When LiMgCl2Br (P21/m, no. 11) is calculated with HSE06, the volume is 23.0 Å³ per atom.
We ran PBEsol on PtAs (P63/mmc, no. 194) and found that its volume is 17.6 Å³ per atom.
We ran r²SCAN+D3(BJ)-ATM on Nb4W5 (I4/mmm, no. 139) and found that its volume is 16.6 Å³ per atom.
We ran HSE06+D3 on Mo4S6TeSe (P1, no. 1) and found that its volume is 18.9 Å³ per atom.
We ran MS1 on Cu2TiF6 (P-31m) and found that its volume is 12.1 Å³ per atom.
When BiVO4 (Pbcn) is measured, the volume is 13.46 Å³/atom (diffraction). When tetragonal scheelite BiVO4 is calculated with vdW-DF3-opt1, the volume is 12.7 Å³ per atom.
When Ag2Ga2SSe3 (C2, no. 5) is calculated with PBEsol, the volume is 23.3 Å³ per atom.
We ran SevenNet-l3i5 (machine-learned potential) on YbNi2Si2 (I4/mmm, no. 139) and found that its volume is 15.1 Å³ per atom.
We ran PET-OMat-S (machine-learned potential) on WPd4 (I4/m, no. 87) and found that its volume is 15.1 Å³ per atom.
We ran SevenNet-l3i5 (machine-learned potential) on Ba2CuN2 (I4/mmm, no. 139) and found that its volume is 22.2 Å³ per atom.
When AlInB2Sb3As (Cm, no. 8) is calculated with r²SCAN+rVV10, the volume is 23.1 Å³ per atom.
As measured, CeSiO4 (I41/amd) has a volume of 12.49 Å³/atom (diffraction). When stetindite (CeSiO4) is calculated with r2SCAN, the volume is 12.7 Å³ per atom.